Cr(C3H6O)2(SCN)2 (P-1): calculated and measured properties

Volume
- measured: 11.87 Å³/atom (121 K, diffraction)
- calculated, r2SCAN+rVV10: 11.19 Å³/atom